First-principles data

Calculations on ZrTaSTe3 (space group P3m1) (-3% biaxial strain in the (0001) plane) with optB88-vdW yield a volume per atom of 25.9 Å³ per atom.

Calculations on B2 TiPt (space group Pm-3m) with r2SCAN-L yield a volume per atom of 16.0 Å³ per atom. Measurements on it find a volume of 16.26 Å³/atom (diffraction).

Calculations on In3TiSn2N2 (space group P3m1, #156) with PET-OMat-S (machine-learned potential) yield a volume per atom of 20.4 Å³ per atom.

Calculations on BaAg2SiS3Se (space group Cm, #8) with PBEsol yield a volume per atom of 22.9 Å³ per atom.

With r2SCAN+D3(BJ), we obtain for CF2OS (space group P21/c, #14) a volume per atom of 15.3 Å³ per atom.

With rVV10, we obtain for C10H12N2O4 (space group P-1, #2) a volume per atom of 8.6 Å³ per atom. As measured, C10H12N2O4 (P-1) has a volume of 9.23 Å³/atom (294 K, diffraction).

With SevenNet-0 (machine-learned potential), we obtain for TiVSi (space group P4/nmm, #129) a volume per atom of 14.5 Å³ per atom.

Calculations on CuCNSe (space group P63mc, #186) with LDA yield a volume per atom of 18.3 Å³ per atom.

With SevenNet-l3i5+D3(BJ) (machine-learned potential), we obtain for LaFI2 (space group P63/mmc, #194) a volume per atom of 30.2 Å³ per atom.

Calculations on CaEu2Al6Ge6 (space group P-31m) with PBEsol yield a volume per atom of 21.3 Å³ per atom.

Calculations on C12H16Cl4N2O6Pt (space group P-1) with PET-MAD-S 1.6+D3(BJ) (machine-learned potential) yield a volume per atom of 11.0 Å³ per atom. Experiment gives C12H16Cl4N2O6Pt (P-1) a volume of 11.36 Å³/atom (173 K, diffraction).

With HSEsol, we obtain for SrPdSn2 (space group Cmcm, #63) a volume per atom of 25.3 Å³ per atom.

With revPBE0, we obtain for Ag2FeCuP2O8 (space group P-4, #81) (remark: doubtful: it relaxed to a cell whose proportions differ from the given one's by over 8%) a volume per atom of 14.5 Å³ per atom.

Calculations on indium(II) selenide (InSe) (space group I4/mmm, #139) ((001) in-plane biaxial strain of +1%) with OFR2 yield a volume per atom of 24.7 Å³ per atom.

With PBEsol, we obtain for GeS2 (space group I-42d) (+3% uniaxial strain along [001]) a volume per atom of 23.3 Å³ per atom. In the lab, unstrained GeS2 (I-42d) shows a volume of 22.88 Å³/atom (diffraction).

Calculations on KTlI2 (space group R-3m, #166) (under 6 GPa) with N12 yield a volume per atom of 34.3 Å³ per atom.